DFT results

Compound, Space group, Case, Method, Remark, Result, observed
rhombohedral Cl6 K2 Na1 Sb1, R3, "potassium-site radium (site 2 of 2), 1 in 8", r2SCAN, -, unit-cell parameter a 7.602 Å; c 17.70 Å; avg. dopant–NN distance (6 neighbors) 3.307 Å; relative variation of the volume per atom 0.189 %, -
tetragonal P1 S2 Sc4 Si1, I4̄m2, "(100) slab, 10.5 Å film", r2SCAN+rVV10, doubtful, density of states within about 0.2 eV of the Fermi energy 0.261 states/eV per atom, -
tetragonal P5 Sc1 Y4, I4/m, "neutral oxygen interstitial, 30-atom cell", r2SCAN, -, greatest distance moved by any host atom 0.429 Å, -
Pd12In3Sn, P4/mmm, "Ga substituting for In (site 1 of 2), 1 in 6", PBEsol, -, ΔE_sub -0.02 eV, -
tetragonal Ca1 In5 Pt1, P4/mmm, "platinum-site zinc, 1 in 4", HSE06, -, ΔE_sub 2.27 eV, -
orthorhombic Fe5 Ir7, Cmmm, -, r2SCAN, not the ground state, average volume per atom 13.5 Å^3/atom, -
orthorhombic Ba1 Pb4 S3 Te2, Imm2, -, HSE06, -, volumetric mass density 7.041 g/cc; nearest-neighbor distance averaged over all atoms 3.079 Å; unit-cell parameter a 4.445 Å; b lattice parameter 6.290 Å; c 22.22 Å; average nearest-neighbor distance around Te (CN = 6) 3.215 Å, -
orthorhombic Al1 Au3 Sr2 Zn4, C222, "gold-site mercury (5-fold site), 1 in 9", N12, -, density of states within about 0.4 eV of the Fermi energy 0.442 states/eV per atom, -
tetragonal Mo4 Ta5 W1, P4/mmm, -, PBEsol, -, density of states within about 0.2 eV of the Fermi energy 0.670 states/eV per atom; Voigt–Reuss–Hill shear modulus 86.99 GPa; aggregate Young's modulus Y (VRH) 233.9 GPa; C11 400.1 GPa; C12 175.4 GPa; C13 173.2 GPa, -
orthorhombic N4 Si1 Sn2, Imma, -, HSE06, -, me* 0.20 mₑ, -
rhombohedral Ag1 La1 Mg1 Pd1, R3m, -, PBEsol, -, bulk modulus K 67 GPa, -
trigonal Co1 Cu4 Ni1, P3m1, "(112̄0) slab, 5.0 Å film", PET-OMat-S (machine-learned potential), -, E_surf 1.92 J/m2, -
monoclinic Lu2 O1 S3, Cm, -, MACE-MPA-0+D3(BJ) (machine-learned potential), -, elastic Debye temperature θD 242.3 K, -
tetragonal P1 Sc5 Se4, I4/m, "selenium-site chlorine, 1 in 12", HISS, -, density of states within about 0.4 eV of the Fermi energy 0.306 states/eV per atom, -
monoclinic Ge1 Si1, P2₁/m, "(010) slab, 3.9 Å film, hydrogen-capped", LAK, -, EA 2.53 eV, -
Fe2Ir5Ni2, -, "(001) film, about 11 Å thick (on the ordered crystal's own axes), with Cu for the outermost Fe", vdW-DF-C09, -, vacuum work function 5.11 eV, -
2H-SiC, P63mc, -, PBEsol, -, optical transition energy (median) 7.090 eV, -
Sr4BiBr5, C2/m, "(100) surface, 9.2 Å film", HSE06, -, calculated electronic band gap 2.10 eV, -
FeSb4, C2, "Co substituting for Fe, 1 in 6", MACE-MPA-0+D3(BJ) (machine-learned potential), -, ΔE_sub -0.35 eV, -
tetragonal In, I4/mmm, -, AM05, -, average volume per atom 25.9 Å^3/atom, volume = 26.02 Å³/atom (diffraction)
monoclinic Cd2 Mg1 O8 Zn5, Pm, "neutral oxygen vacancy (site 3 of 8), 32-atom cell", HSE06, -, calculated largest gap near EF 2.122 eV; calculated energy gap between occupied and unoccupied states 2.122 eV, -
chalcopyrite CuAlS₂, I4̄2d, "aluminum-site iron, 1 in 8", vdW-DF, -, cell spin magnetic moment 5 Bohr magnetons; highest spin magnetic moment among all atomic sites 3.441 Bohr magnetons, -
monoclinic C4 Sc2 Ta3, C2/m, -, r2SCAN, -, unit-cell parameter a 10.53 Å; b lattice parameter 3.164 Å; c 7.884 Å, -
Mo2CoNiSi2, R3m, "Sn substituting for Si (4-fold site), 1 in 8", r2SCAN+rVV10+SOC, -, density of states within about 0.4 eV of the Fermi energy 0.893 states/eV per atom, -